P₂Se₃Ti₃ in P6̄2m by r²SCAN → calculated band gap 0.00 eV
AlAs₃Ga₂ in P3m1, +2.4% biaxial strain in the (0001) plane, other dimensions held by HSE06@PBE → calculated band gap 1.06 eV
A15 V3Pt in Pm-3n by WC → calculated band gap 0.00 eV [lab value: band gap 0 eV (a metal, no gap)]
hexagonal GaN by HSE06 → calculated band gap 3.24 eV [lab value: band gap 3.4 eV (hexagonal)]